formula & symmetry & theory & volume [Å³/atom] & measured \\
\hline
SiC & P-3m1 & r2SCAN & 10.7 & SiC (R3m): volume 10.33 Å³/atom (diffraction) \\
WLa$_2$BaO$_7$ & No. 14 & r²SCAN+rVV10 & 14.5 & - \\